At the r²SCAN level, Rb5H4Cl in Immm shows an average volume per atom of 29.5 Å³/atom. According to SCAN, Ta2AgAl in I4/mmm has an average volume per atom of 16.6 Å³/atom. Measurements on YTi2Ga4 (I4/mmm) find a volume of 17.65 Å³/atom (diffraction). At the PBEsol level, YTi2Ga4 intermetallic in I4/mmm shows an average volume per atom of 17.2 Å³/atom. According to Stillinger-Weber (force field), CdHg5S2Se4 in P1 (-1% biaxial strain in the (001) plane) has an average volume per atom of 26.7 Å³/atom. According to LDA, HgBe3S2Te2 in P3m1 (remark: doubtful: it relaxed to a cell whose proportions differ from the given one's by over 8%) has an average volume per atom of 20.1 Å³/atom. At the r²SCAN level, AgGa3As2Se2 in P-4m2 shows an average volume per atom of 23.8 Å³/atom. At the PBEsol level, the zirconium titanium lead oxide ZrTiPbO2 in Cmcm (remark: doubtful) shows an average volume per atom of 15.2 Å³/atom. At the rVV10 level, Sn3GeSe4 in Pm (-0.75% uniaxial strain along [010]) shows an average volume per atom of 27.9 Å³/atom. At the HSE06 level, the copper silicide CuSi in Immm shows an average volume per atom of 14.1 Å³/atom. At the vdW-DF3-opt2 level, the strontium iridium germanide SrIrGe3 in I4mm shows an average volume per atom of 20.2 Å³/atom. According to GFN1-xTB (tight binding), B7N5As2 in I-4m2 has an average volume per atom of 7.9 Å³/atom. According to PBEsol, FrInSe2 in R-3m has an average volume per atom of 30.5 Å³/atom. At the GAM level, BaRuAsO6 in P312 (remark: not the ground state) shows an average volume per atom of 14.8 Å³/atom. At the LDA level, Hg4SSe2Te in P3m1 shows an average volume per atom of 28.4 Å³/atom. According to PBEsol, TaRh5 intermetallic in P-62m has an average volume per atom of 14.1 Å³/atom. At the rVV10 level, HfZrS2Te2 in P-3m1 shows an average volume per atom of 26.8 Å³/atom.